Simulation summary

Mo6PbSe4S4 (P-1); GFN1-xTB (tight binding) (remark: without LO-TO splitting); ω_max(Γ) 346 cm^-1
Hg2SeTe (P-4m2), -1.5% uniaxial strain along [001]; MACE-MPA-0 (machine-learned potential) (remark: without LO-TO splitting); ω_max(Γ) 128 cm^-1
MoRu (P-6m2); PBEsol (remark: without LO-TO splitting); ω_max(Γ) 162 cm^-1
cubic perovskite HfO3Pb; PET-MAD-S 1.6 (machine-learned potential) (remark: without LO-TO splitting); ω_max(Γ) 573 cm^-1
MgN2Si (P3m1), +1% biaxial strain in the (0001) plane; PBE (remark: without LO-TO splitting); ω_max(Γ) 1016 cm^-1; vs observed: unstrained MgN2Si (wurtzite-derived orthorhombic, Pna21): highest zone-centre phonon 1026 cm⁻¹ (powder, Raman)
CLi2Mg2O (R3m); PBEsol (remark: without LO-TO splitting); ω_max(Γ) 616 cm^-1
Mo3Ta (Pm-3m); MACE-MPA-0 (machine-learned potential) (remark: without LO-TO splitting); ω_max(Γ) 191 cm^-1
alpha-OSn; LDA (remark: without LO-TO splitting); ω_max(Γ) 472 cm^-1
PbTe (P63/mmc), -4.5% biaxial strain in the (0001) plane; LDA (remark: without LO-TO splitting); ω_max(Γ) 116 cm^-1; vs observed: unstrained PbTe (rocksalt, Fm-3m): highest zone-centre phonon 25.81 cm⁻¹ (single crystal, 100 K, inelastic neutron scattering)
TaW (Cmmm), -3.6% biaxial strain in the (100) plane; PBE (remark: without LO-TO splitting); ω_max(Γ) 211 cm^-1
half-Heusler BiNiY, +1.5% biaxial strain in the (001) plane; revPBE (remark: without LO-TO splitting); ω_max(Γ) 169 cm^-1
alpha-Y, -0.75% uniaxial strain along [11-20]; r²SCAN (remark: without LO-TO splitting); ω_max(Γ) 158 cm^-1
GeSi3 (Pmn21); LDA (remark: without LO-TO splitting); ω_max(Γ) 499 cm^-1; vs observed: Si0.75Ge0.25 (diamond-type random alloy, Fd-3m): highest zone-centre phonon 502 cm⁻¹ (film, 300 K, Raman scattering)
Ge7Si (P3m1); PBEsol (remark: without LO-TO splitting); ω_max(Γ) 385 cm^-1
rutile O2Ti (P42/mnm), +0.5% biaxial strain in the (001) plane; AM05 (remark: without LO-TO splitting); ω_max(Γ) 780 cm^-1; vs observed: unstrained O2Ti (rutile, P42/mnm): highest zone-centre phonon 826 cm⁻¹ (single crystal, B2g mode)
Mn2Si2Sm (I4/mmm), -2% biaxial strain in the (001) plane; PBEsol (remark: without LO-TO splitting); ω_max(Γ) 398 cm^-1